β-HgS, +2% isotropic strain within the (001) plane by optPBE-vdW (remark: without LO-TO splitting) → highest-frequency Γ mode without LO–TO splitting 151 cm^-1 [expt.: HgS (F-43m): highest zone-centre phonon 177 cm⁻¹ (film, optical spectra)]
CuGeZn in No. 216, constrained to the AuZnGe lattice by AM05 (remark: without LO-TO splitting) → highest-frequency Γ mode without LO–TO splitting 141 cm^-1
InMgZn in No. 216, constrained to the MgAuIn lattice by PET-OMat-S (machine-learned potential) (remark: without LO-TO splitting) → highest-frequency Γ mode without LO–TO splitting 181 cm^-1
Cs2MoO2S2 in C2/c by r2SCAN meta-GGA (remark: without LO-TO splitting) → highest-frequency Γ mode without LO–TO splitting 884 cm^-1
ordered Cd₀.₅Mg₀.₅S in No. 160 by DFT (PBEsol) (remark: without LO-TO splitting) → highest-frequency Γ mode without LO–TO splitting 368 cm^-1
Al₂SSi in No. 122 by DFT (PBEsol) (remark: without LO-TO splitting) → highest-frequency Γ mode without LO–TO splitting 465 cm^-1
W4Nb2C3Si3 in P3m1 by DFT (PBEsol) (remark: without LO-TO splitting) → highest-frequency Γ mode without LO–TO splitting 702 cm^-1
MoV₅ in No. 164, +1.2% isotropic strain within the (0001) plane by HSE06 hybrid DFT (remark: without LO-TO splitting) → highest-frequency Γ mode without LO–TO splitting 293 cm^-1
ordered Hf₀.₅Zr₀.₅O₂ in No. 7, -1% isotropic strain within the (001) plane by r2SCAN meta-GGA (remark: without LO-TO splitting) → highest-frequency Γ mode without LO–TO splitting 745 cm^-1
ordered In₀.₂₅Al₀.₇₅Bi in No. 156 by rev-vdW-DF2 (remark: without LO-TO splitting) → highest-frequency Γ mode without LO–TO splitting 276 cm^-1
ordered In₀.₈Ga₀.₂P₀.₄Sb₀.₆ in No. 160, +1% isotropic strain within the (0001) plane by DFT (PBEsol) (remark: without LO-TO splitting) → highest-frequency Γ mode without LO–TO splitting 328 cm^-1
PbSe₃Te₂Zn₄ in No. 160, constrained to the CdZn₄Se₃Te₂ lattice by r2SCAN meta-GGA (remark: without LO-TO splitting) → highest-frequency Γ mode without LO–TO splitting 237 cm^-1